According to DFT-PBE, PbTl2Cs2 in No. 87 has a net magnetization of 0.00 μ_B/atom.

According to r2SCAN+rVV10, ThSnI6 in P-31c has a mean atomic volume of 43.4 Å³/atom.

According to DFT-r2SCAN, RbCuCN2 in P63/mmc (no spin) has an enthalpy of formation of -0.14 eV per atom.

At the DFT-r2SCAN level, Zn2Mn2KAs3 in No. 115 shows a ρ of 4.78 g/cc and a cohesive energy of the solid of 2.83 eV per atom.

At the DFT-r2SCAN level, VCdF6 in No. 148 shows a theoretical energy band gap of 0.78 eV.

As measured, Li2SO4 (α, monoclinic, P21/c) has a density of 2.221 g/cm³ (293 K). According to DFT-r2SCAN, lithium sulfate in No. 63 has a ρ of 2.69 g/cc, an energy relative to competing phases of 34 meV atom⁻¹ and a cohesive energy of the solid of 4.50 eV per atom.

At the DFT-PBE level, Ta2TiO7 in No. 15 shows a mean atomic volume of 11.8 Å³/atom.

According to DFT-HSE06, TiLaF7 in No. 59 has a theoretical energy band gap of 6.13 eV.

At the r2SCAN+rVV10 level, chromium(II) iodide in No. 60 shows a net magnetization of 1.33 μ_B/atom.

At the DFT-PBE level, Pb3I5Cl in No. 2 shows a ρ of 3.73 g/cc, an energy relative to competing phases of 19 meV atom⁻¹ and a cohesive energy of the solid of 2.61 eV per atom.

At the DFT-PBE level, InCuHf in No. 216 shows an enthalpy of formation of -0.14 eV per atom.

At the PBE+U level, inverse spinel FeMn2O4 in No. 74 shows an enthalpy of formation of -1.89 eV per atom.

At the DFT-HSE06 level, Ba9Dy4Ga2O18 in Fmmm shows a ρ of 6.68 g/cc and an energy relative to competing phases of 65 meV atom⁻¹.

According to DFT-PBE, ZnNi5Sm3 in No. 164 has a ρ of 9.00 g/cc and a density of states at the Fermi energy of 0.87 per eV per atom.

According to DFT-r2SCAN, FeAl3 in P63/mmc has a mean atomic volume of 14.1 Å³/atom.

When Cu2Ag2O3 (I41/amd) is measured, the volume is 13.22 Å³/atom (diffraction). According to DFT-PBE, Cu2Ag2O3 in No. 141 has a mean atomic volume of 13.8 Å³/atom.